Calculations on tetragonal BaAg2Sn2 in #139 with HSE06 hybrid DFT (remark: without LO-TO splitting) yield a top zone-centre optical mode of 159 cm^-1. With HSE06 hybrid DFT, we obtain for trigonal K2AgIrH6 in #164 (remark: without LO-TO splitting) a top zone-centre optical mode of 2015 cm^-1. With HSE06 hybrid DFT, we obtain for monoclinic V2Ga3 in #12 (with the lattice vectors of V2Al3) (remark: without LO-TO splitting) a top zone-centre optical mode of 302 cm^-1. With GGA-PBEsol, we obtain for Mo3Co in Pm-3n (on the lattice of Mo3Al) (remark: without LO-TO splitting) a top zone-centre optical mode of 266 cm^-1. Calculations on hexagonal dimanganese nitride in #194 ((0001) in-plane biaxial strain of +3.6%) with HSE12s (remark: without LO-TO splitting) yield a top zone-centre optical mode of 613 cm^-1. Calculations on orthorhombic BaLaAgS3 in #63 (uniaxial strain ε = -1.5% along [001]) with r2SCAN meta-GGA (remark: without LO-TO splitting) yield a top zone-centre optical mode of 277 cm^-1. Calculations on AlCu in P6/mmm (-2.4% uniaxial strain along [1-100]) with r2SCAN meta-GGA (remark: doubtful: the k-mesh, or the interpolation on it, may be too coarse; without LO-TO splitting) yield a top zone-centre optical mode of 361 cm^-1. Calculations on Ca2HgF6 in Immm (-1.2% biaxial strain in the (001) plane) with r2SCAN meta-GGA (remark: without LO-TO splitting) yield a top zone-centre optical mode of 385 cm^-1. Calculations on cubic ZrAuIn in #216 with DFT-LDA (remark: without LO-TO splitting) yield a top zone-centre optical mode of 183 cm^-1. Calculations on monoclinic Rb2KTlI4 in #10 with N12 (remark: without LO-TO splitting) yield a top zone-centre optical mode of 102 cm^-1. With GGA-PBEsol, we obtain for wolframite-type MgWO4 in P2/c (+1.6% biaxial strain in the (001) plane) (remark: without LO-TO splitting) a top zone-centre optical mode of 888 cm^-1. When unstrained MgWO4 (P2/c) is measured, the highest zone-centre phonon is 917 cm⁻¹ (Raman spectroscopy). Calculations on NaAuS in Cmcm with r2SCAN meta-GGA (remark: without LO-TO splitting) yield a top zone-centre optical mode of 355 cm^-1. Calculations on tetragonal SrPdAuSi2 in #119 (uniaxial strain ε = -2.4% along [110]) with HSE06 hybrid DFT (remark: doubtful: the k-mesh, or the interpolation on it, may be too coarse; without LO-TO splitting) yield a top zone-centre optical mode of 344 cm^-1. With GGA-PBEsol, we obtain for Cu2HgPbSe2Te2 in Fmm2 (remark: without LO-TO splitting) a top zone-centre optical mode of 186 cm^-1. With r2SCAN meta-GGA, we obtain for monoclinic Ta2Se3 in #11 (ε_biax = +2.4% in the (100) plane, all other strains zero) (remark: without LO-TO splitting) a top zone-centre optical mode of 270 cm^-1. With GGA-PBEsol, we obtain for tetragonal Cu2InGa in #123 (remark: without LO-TO splitting) a top zone-centre optical mode of 169 cm^-1. Calculations on orthorhombic PtAl in #59 with HSE12s (remark: without LO-TO splitting) yield a top zone-centre optical mode of 338 cm^-1. Calculations on CaSb2HfO6 in R3 (on the lattice of CaSb2TiO6) with r2SCAN meta-GGA (remark: without LO-TO splitting) yield a top zone-centre optical mode of 745 cm^-1. Calculations on monoclinic ZrPt3S3Se5 in #6 with PET-OMAD-S+D3(BJ) (machine-learned potential) (remark: doubtful: it relaxed to a cell whose proportions differ from the given one's by over 8%; without LO-TO splitting) yield a top zone-centre optical mode of 377 cm^-1. With r2SCAN meta-GGA, we obtain for orthorhombic CsTlSnCl5Br in #44 (remark: without LO-TO splitting) a top zone-centre optical mode of 300 cm^-1. With MACE-MPA-0 (machine-learned potential), we obtain for orthorhombic InGa2N2As in #44 ((001) in-plane biaxial strain of +0.75%) (remark: doubtful: it relaxed to a cell whose proportions differ from the given one's by over 8%; without LO-TO splitting) a top zone-centre optical mode of 442 cm^-1. With GGA-PBEsol, we obtain for rhombohedral Sc2GeSe in #166 (+1.12% shear, axes [0001] and [1-100]) (remark: without LO-TO splitting) a top zone-centre optical mode of 260 cm^-1. With MACE-MPA-0 (machine-learned potential), we obtain for trigonal Ag3In2 in #164 (remark: without LO-TO splitting) a top zone-centre optical mode of 153 cm^-1. Calculations on trigonal Ti3TaSn2 in #164 with GGA-PBEsol (remark: without LO-TO splitting) yield a top zone-centre optical mode of 276 cm^-1.